DFT results

Compound & Space group & Case & Theory & Remark & Theoretical band gap [eV] & observed \\
\hline
Al2GaNiPd2Hf3 & - & (010)-oriented slab, approximately 12 Å in thickness, {10-10}-oriented in the parent hexagonal frame, platinum in place of the outermost palladium & HSE06 & - & 0.00 & - \\
Ir2Fe & C2/m, no. 12 & - & r²SCAN & not the ground state & 0.00 & - \\
CuC4N6 & P4_2/mnm, no. 136 & - & HSE06 & - & 3.56 & - \\
Ga2Mg2Te2Se3 & C2/m, no. 12 & - & rev-vdW-DF2 & - & 0.00 & - \\
(010)-oriented ZnCu5Sc6 surface & Cmmm, no. 65 & 20.5 Å thick layer & WC & - & 0.00 & - \\
(11-20)-oriented Sn2Pb2MgS5 surface & R3m, no. 160 & 6.0 Å thick layer & LDA & - & 0.62 & - \\
palmierite-type V2Sr3O8 & - & - & PBEsol+U & - & 3.98 & band gap 3.45 eV (powder, 295 K, UV-visible diffuse reflectance) \\
tetragonal PbCsBr3 & - & - & DD-r2SCANH & - & 3.33 & - \\
(10-10)-oriented Ga3NiSc3Ge2 surface & P-62m, no. 189 & 22.9 Å thick layer & r²SCAN & - & 0.00 & - \\
(10-10)-oriented Ni3Co surface & R-3m, no. 166 & 4.2 Å thick layer & HSE06 & - & 0.00 & - \\
(11-20)-oriented Zn2Au2YMg surface & P-3m1, no. 164 & 8.9 Å thick layer & PBEsol & - & 0.00 & - \\
(11-20)-oriented Cu3NiCo surface & R3m, no. 160 & 3.7 Å thick layer & PBEsol & - & 0.00 & - \\
NbIrIn & P-62m & (10-10) surface, 6.7 Å film & HSE06 & - & 0.00 & - \\
ordered ZnP0.5SbAs0.5 & Cc, no. 9 & - & HSE06 & doubtful & 0.31 & - \\
IrKF6 & - & (11-20)-oriented slab, ca. 8 Å thick, in the ordered crystal's own setting, outermost F sites occupied by Br & HSE06 & doubtful: the cells may be in different spin or electronic states, so their differences needn't come from the stated change & 0.92 & - \\
(110)-oriented VHoO4 surface & I4_1/amd, no. 141 & 5.0 Å thick layer & PBEsol & - & 0.63 & bulk VHoO4 (I41/amd): band gap 3.79 eV (optical absorption) \\